DFT (PBEsol) predicts that Y2GaSi2 (Immm) has an electron-phonon resistivity at 300 K of 24.4 uOhm cm. DFT (r2SCAN) predicts that γ''-NbNi3 (+1% uniaxial deformation along [110]) has an average strain perpendicular to the loading direction of -0.303 %. PET-OMat-S (machine-learned potential) predicts that TaWIr6 (P-6m2) has a lowest optical-branch frequency at the BZ center (negative for an imaginary mode) of 93.61 cm^-1. PET-OMat-S (machine-learned potential) predicts that CdSn3Te4 (P4/mmm) has an isotropic shear modulus μ (Hill approximation) of 20.40 GPa, an isotropic Young's modulus in the Voigt–Reuss–Hill (VRH) scheme of 52.36 GPa, an elastic tensor component C11 of 64.44 GPa, an elastic tensor component C12 of 38.87 GPa, an elastic tensor component C13 of 16.31 GPa and an elastic tensor component C33 of 91.15 GPa. DFT (PBEsol) gives Mg2Sn2GeO8 (C2) an effective mass of electrons of 0.30 m_0. DD-RSH-CAM predicts that ilmenite-type MnGeO3 (R-3) has a calculated direct band gap of 5.195 eV and a max. atomic spin moment m_s of 4.457 μ_B. In experiments on it, the ordered moment is 4.6 μB (for Mn, at 4.2 K, by neutron diffraction, on a powder). r²SCAN+D3(BJ) predicts that Mg2VO4 (C2/m) has a heat of formation of -2.75 eV per atom. DFT (r2SCAN) predicts that KVCl6 (R-3) (in the RbVCl6 lattice) has a lowest optical-branch frequency at the BZ center (negative for an imaginary mode) of 37.80 cm^-1. DFT (r2SCAN) predicts that CaMn2P2 (P-3m1) (remark: doubtful) has a heat of formation of -0.79 eV per atom. LAK predicts that InTiAl2Sb4 (I-4) has a near-E_F spin polarization of 100 % and a max. atomic spin moment m_s of 0.901 μ_B. DFT (r2SCAN) gives Zr3TaC2N2 (R-3m) (biaxially strained by +1.5% in the (0001) plane) (remark: without LO-TO splitting) an ω_max(Γ) of 639 cm^-1. r²SCAN+D3(BJ) gives Ti2SnS2Se4 (P3m1) (in the Hf2SnS2Se4 lattice) (remark: without LO-TO splitting) an ω_max(Γ) of 329 cm^-1.